Computed values

## Ac2INSe (C2/m)
M08-SO results
computed E_gap: 3.57 eV

## Ag2S2Te2TiZn (Fmm2)
DFT-r2SCAN results
remark: without LO-TO splitting
ω_max(Γ): 383 cm⁻¹

## AgF6RbTi (P312)
DFT-r2SCAN results
formation enthalpy: -3.04 eV atom⁻¹

## Ra4Sr2Se5S (C2/m)
DFT-PBEsol results
remark: doubtful
conduction-band effective mass: 0.41 mₑ

## AuGaSe4Si (I-4)
DFT-HSE06 results
computed E_gap: 2.11 eV

## RuCuAl6 (Fm-3m)
DFT-PBEsol results
electron-phonon resistivity at 300 K: 32.6 uOhm cm

## Bi2In2S5 (P-3m1)
rVV10 results
DOS within ~0.2 eV of EF: 0.205 states/eV per atom
Hill shear modulus: 20.44 GPa
Hill-averaged Young's modulus: 53.06 GPa
elastic stiffness constant C11: 84.89 GPa
elastic stiffness constant C12: 35.33 GPa
elastic stiffness constant C13: 29.38 GPa

## scheelite-type ScVO4 (I41/a)
DFT (LDA) results
computed E_gap: 2.41 eV
observed: ScVO4 (I41/amd): optical gap = 3.49 eV (77 K, lowest band of the luminescence excitation spectrum)

## Co4Mn3Pb (I4/mmm)
DFT-PBEsol results
DOS within ~0.2 eV of EF: 0.623 states/eV per atom
DOS spin polarization near EF: 94.32 %
largest local spin magnetic moment μ_spin: 3.325 Bohr magnetons

## CuGa2AsSe2 (I-4m2)
SCAN results
remark: doubtful: it includes the strain energy of another functional's geometry
formation enthalpy: -0.46 eV atom⁻¹

## CdBe2S2Se (Imm2)
WC results
computed E_gap: 1.64 eV

## BeLiP (P6_3/mmc)
PET-OMat-S (machine-learned potential) results
elastic stiffness constant C44: 20.48 GPa
Poisson's ratio (Voigt–Reuss–Hill average): 0.195
longitudinal wave speed cL in a polycrystal: 7.495 km/s
transverse sound velocity vt of the polycrystalline aggregate: 4.615 km/s
Debye temperature (elastic): 627.9 K

## AuInSn2 (I4/mmm)
r2SCAN+D3(BJ)-ATM results
formation enthalpy: 0.11 eV atom⁻¹

## Ge8PbSi3 (P3m1), under an applied pressure of 2 GPa
PET-OMAD-S (machine-learned potential) results
lowest zone-centre optic mode frequency (negative when imaginary): 24.62 cm⁻¹

## Pt3Ti2 (C2/m)
DFT-PBEsol results
bulk elastic modulus: 225 GPa

## 2H-tantalum disulfide, ε_[11-20] = +1.5%, uniaxial
BEEF-vdW results
volume: 21.2 Å3/atom
observed: unstrained TaS2 (P63/mmc): volume = 19.18 Å³/atom (diffraction)

## C2N2TaV3 (P3m1)
DFT-HSE06 results
computed E_gap: 0.00 eV

## NiCu3 (Pmmm)
vdW-DF results
formation enthalpy: 0.02 eV atom⁻¹

## CoLaP (I4_1md)
DFT-r2SCAN results
cell parameter a: 4.075 Å
c: 13.59 Å
mass density: 6.734 g/cm^3
average distance from each atom to its closest neighbor: 2.524 Å
smallest first-neighbour distance of cobalt: 2.301 Å
longest Co–X distance (X = first-shell neighbor): 2.314 Å

## BiHf2Ir2Sb (P-4m2)
DFT (LDA) results
volume: 20.5 Å3/atom

## CsGd3Na2S6 (C2/m)
DFT-HSE06 results
directional harmonic mean hole mass ⟨1/mh*⟩⁻¹: 0.521 mₑ
Hill shear modulus: 23.52 GPa
Hill-averaged Young's modulus: 59.75 GPa
largest local spin magnetic moment μ_spin: 7.014 Bohr magnetons
Poisson's ratio (Voigt–Reuss–Hill average): 0.270
longitudinal wave speed cL in a polycrystal: 4.115 km/s

## Ge2SiSn (C2/m)
DFT-PBEsol results
remark: without LO-TO splitting
ω_max(Γ): 377 cm⁻¹

## TaNiAl (P-6m2), on the lattice of TaNiGa
DFT-r2SCAN results
magnetic moment: 0.09 Bohr magnetons per atom

## CdSn3Se4 (P4/mmm)
AM05 results
formation enthalpy: -0.43 eV atom⁻¹

## AsCu5 (Cmmm), lattice parameters set to Fe5As values
DFT-r2SCAN results
remark: doubtful: it relaxed to a cell whose proportions differ from the given one's by over 8%
DOS within ~0.2 eV of EF: 0.277 states/eV per atom

## 1T-TaTe2 (P-3m1)
r2SCAN+D3(BJ) results
volume: 27.2 Å3/atom
observed: TaTe2 (C2/m): volume = 26.32 Å³/atom (diffraction)

## zirconium germanate (I4_1/amd), +0.5% (001) biaxial strain
rigid-ion Morse (force field) results
ΔE vs. the undeformed cell: 0.911 meV atom⁻¹
mean in-plane normal stress in the tension-positive convention: 2.457 GPa

## TiInSb (P4/nmm)
PET-OMat-S (machine-learned potential) results
formation enthalpy: -0.16 eV atom⁻¹

## AuCaSi3 (I4mm)
DFT-PBEsol results
formation enthalpy: -0.41 eV atom⁻¹

## PtSnTe6Zr (Cm)
vdW-DF-C09 results
volume: 29.0 Å3/atom

## Ba2BiO6Sc (R-3)
SevenNet-0 (machine-learned potential) results
remark: without LO-TO splitting
ω_max(Γ): 645 cm⁻¹

## MoN5Nb4 (Amm2)
DFT-r2SCAN results
λ: 0.322
electron mean free path λ (300 K): 10.37 nm